PbSi7 (Cm, #8)
functional: r²SCAN
average distance from the Pb site to its 4 nearest neighbors: 2.598 Å

Ag2Pb2S3 (C2/m, #12)
functional: r²SCAN
volume per atom: 24.9 Å^3/atom

LaLuSbBi (Cm, #8)
functional: TM
mean density of states in a window of roughly ±0.4 eV centred on EF: 0.186 states/eV per atom

CaAu2GeS2Se2 (C2, #5)
functional: MACE-MPA-0 (machine-learned potential)
heat of formation: -0.64 eV/atom

zinc-blende Si0.5Ge0.5 (F-43m, #216)
functional: DD-r2SCANH
computed E_gap: 1.11 eV
observed: Si0.5Ge0.5 (alloy, amorphous): optical gap = 1.45 eV (film, hydrogenated a-Si,Ge:H, about 50 at.% Ge, glow discharge, Tauc plot)

Pt4Au (I4/m, #87)
functional: MACE-MPA-0 (machine-learned potential)
lowest q = 0 optical phonon frequency ν_opt (minus sign if imaginary): 82.44 1/cm

ScAl2N3 (P3m1, #156), external pressure of 12 GPa
functional: GLLB-SC
computed minimum direct band gap: 5.514 eV

ordered PtSi0.75Ge1.25 (P-43m, #215)
functional: TPSS
remark: doubtful
ΔH_mix relative to PtSi2 (Fm-3m) and PtGe2 (Fm-3m): 28.39 meV per atom

Ca2Au (Cmce, #64), ε_[100] = -1%, uniaxial
functional: rMS-RPBEl
mean density of states in a window of roughly ±0.2 eV centred on EF: 0.763 states/eV per atom

ilmenite nickel(II) titanate
functional: SevenNet-l3i5 (machine-learned potential)
remark: not the ground state
volume per atom: 10.4 Å^3/atom
observed: volume = 10.08 Å³/atom (diffraction)

27R-silicon carbide (R3m, #160), ε_[1-100] = +3%, uniaxial
functional: MEAM (force field)
strain energy: 10.40 meV per atom
axial stress under uniaxial loading (tensile positive): 10.81 GPa

Ti3Cu3SiGe2 (P-62m)
functional: HSE
remark: without LO-TO splitting
highest optical phonon frequency at Γ: 384 1/cm

VPd2Cu (I4/mmm, #139)
functional: GGA-PBEsol
a: 3.799 Å
lattice constant c: 7.389 Å
volumetric mass density: 10.19 g/cm^3
mean NN distance: 2.650 Å

GaAlPSb (Pmm2)
functional: PET-OMAD-S (machine-learned potential)
remark: without LO-TO splitting
highest optical phonon frequency at Γ: 395 1/cm

ordered LiMg0.5Cd0.5As (P-4m2, #115)
functional: MN15-L
me*: 0.31 mₑ

ordered Cd0.6Hg0.4Se (R3m, #160)
functional: r²SCAN
heat of formation: -0.56 eV/atom

ordered EuSe0.5Te0.5 (Pmmn, #59)
functional: GGA-PBEsol
remark: doubtful
mean density of states in a window of roughly ±0.2 eV centred on EF: 1.745 states/eV per atom

Na4Be4AsP3 (Imm2)
functional: PET-MAD-S 1.6 (machine-learned potential)
volume per atom: 17.5 Å^3/atom

Al2BP2As (P3m1, #156), under biaxial strain of -0.5% in the (10-10) plane
functional: r²SCAN
volume per atom: 18.2 Å^3/atom

thortveitite-type indium germanate, +2.4% shear, axes [100] and [010]
functional: HSE
mean NN distance: 1.810 Å
minimum first-shell coordination distance d_min of Ge: 1.724 Å
maximum first-shell bond length around germanium: 1.754 Å

MgAt2 (P4_2/nmc, #137)
functional: HLE17
remark: doubtful
harmonic mean of the directional hole effective masses: 1.696 mₑ

Fe5Al4Si (P4/mmm, #123)
functional: GGA-PBEsol
mean density of states in a window of roughly ±0.2 eV centred on EF: 1.014 states/eV per atom
spin polarization around the Fermi energy: -56.24 %
maximum site-projected spin moment: 0.765 μB

Ca2IrCdC (P4/mmm, #123), with the lattice vectors of Ca2IrAgC
functional: r²SCAN
mean density of states in a window of roughly ±0.2 eV centred on EF: 0.412 states/eV per atom

KS8 (I4/mmm, #139)
functional: MACE-MPA-0 (machine-learned potential)
volume per atom: 32.5 Å^3/atom